Computed values

Q: What does r²SCAN give for Ca2N (R-3m)?
A: The bulk modulus is 36 GPa.
Experiment gives Ca2N (R-3m) a bulk modulus of 48.9 GPa (powder, synchrotron XRD in a diamond anvil cell without pressure medium).